formula	symmetry	system	theory	remark	result	experiment
germanium	No. 136	-	DFT-PBEsol	-	cell volume per atom 25.9 Å³/atom	Ge (Fd-3m): volume = 22.63 Å³/atom (diffraction)
Ru3Si	Fm-3m	-	AM05	-	cell volume per atom 13.1 Å³/atom	-
hexagonal gallium(III) nitride	-	-	vdW-DF3-opt1	-	formation energy -0.63 eV per atom	formation enthalpy = -100 kJ/mol
CuC2N3	Cmcm	-1% biaxial strain in the (001) plane	B3LYP	-	computed Eg (direct) 4.399 eV	-
CdNa2S2Se2Sn	No. 5	-	DFT-r2SCAN	-	harmonic mean of the directional hole effective masses 0.653 m_e; Γ-point frequency of the computational cell's topmost phonon branch 339.1 cm⁻¹; alloy formation enthalpy from the I-4 parent compounds Na2CdSnS4 and Na2CdSnSe4 2.087 meV atom⁻¹	-
Cd2SSeTe2Zn2	No. 6	-	Stillinger-Weber (force field)	-	Hill-averaged shear modulus GH 28.34 GPa; Hill-averaged Young's modulus 73.71 GPa; Γ-point frequency of the computational cell's topmost phonon branch 400.2 cm⁻¹; alloy formation enthalpy from the Amm2 parent compounds Cd2Zn2STe3 and Cd2Zn2SSe3 17.05 meV atom⁻¹; Poisson's ratio from the Hill-averaged bulk and shear moduli 0.300; longitudinal sound velocity vl (polycrystalline) 4.252 km s⁻¹	-
CdHgMg2Te6Zn2	No. 3	-1.2% biaxial strain in the (001) plane	PET-OMat-S (machine-learned potential)	without LO-TO splitting	highest-frequency Γ mode without LO–TO splitting 265 cm⁻¹	-
Mg3Pt6CoNi2	C2/m	-	HSE03	doubtful	cell volume per atom 14.5 Å³/atom	-
ScZr5	P-62m	-	DFT-PBEsol	-	electronic DOS in a window of about ±0.2 eV centered on the Fermi energy 0.742 states/eV per atom; Hill-averaged shear modulus GH 44.08 GPa; Hill-averaged Young's modulus 114.0 GPa; elastic stiffness coefficient c11 153.6 GPa; elastic stiffness coefficient c12 51.41 GPa; elastic stiffness coefficient c13 63.49 GPa	-
Hg2Mg2Se3Te	No. 115	-	DFT-HSE06	-	computed VBM–CBM gap 1.00 eV	-
Cl4Fr2Pb	No. 139	-	PET-MAD-S 1.6 (machine-learned potential)	-	cell volume per atom 39.7 Å³/atom	-
Mg2ZnSSeTe	C2	-	optB88-vdW	-	CBM effective mass 0.18 m_e	-
PtMnTe4	P2/m	-	r2SCAN+rVV10	not the ground state	lowest zone-center optical phonon frequency (negative if imaginary) 69.30 cm⁻¹	-
B19 MoPt	-	-	SevenNet-l3i5 (machine-learned potential)	without LO-TO splitting	highest-frequency Γ mode without LO–TO splitting 192 cm⁻¹	-
BiLiMgPt	No. 216	-	PET-MAD-S 1.6 (machine-learned potential)	-	Hill-averaged shear modulus GH 17.79 GPa; Hill-averaged Young's modulus 49.25 GPa; elastic stiffness coefficient c11 79.85 GPa; elastic stiffness coefficient c12 66.60 GPa; elastic stiffness coefficient c44 33.57 GPa; Poisson's ratio from the Hill-averaged bulk and shear moduli 0.384	-
niobium diphosphide	No. 71	-	WC	-	cell volume per atom 15.9 Å³/atom	-
NiO4Ta	No. 119	-	DFT-HSE06	doubtful: a missing or small moment may come from starting with too little spin, or none	electronic DOS in a window of about ±0.4 eV centered on the Fermi energy 0.133 states/eV per atom	-
Ti5NbN6	P-3m1	-	DFT-PBEsol	-	computed VBM–CBM gap 0.00 eV	-
TaIr2Au	Immm	-	DFT (LDA)	-	electronic DOS in a window of about ±0.4 eV centered on the Fermi energy 0.648 states/eV per atom	-
NiPt3Co4	C222	-	DFT (LDA)	doubtful: it includes the strain energy of another functional's geometry	formation energy 0.01 eV per atom	-
Ga4As2BiP	I-4	+1.6% biaxial strain in the (110) plane	DFT-r2SCAN	-	strain perpendicular to the (110) plane -0.768 %	-
NScZr3	No. 221	-	MACE-MPA-0 (machine-learned potential)	-	cell volume per atom 18.9 Å³/atom	-
AsHf2Nb	No. 123	-	PET-OMat-S (machine-learned potential)	-	Hill-averaged shear modulus GH 62.39 GPa; Hill-averaged Young's modulus 161.2 GPa; elastic stiffness coefficient c11 215.7 GPa; elastic stiffness coefficient c12 110.3 GPa; elastic stiffness coefficient c13 73.59 GPa; elastic stiffness coefficient c33 219.9 GPa	-
K2FeGeTe4	I-42m	-	WC	-	magnetization M 0.50 μB/atom	-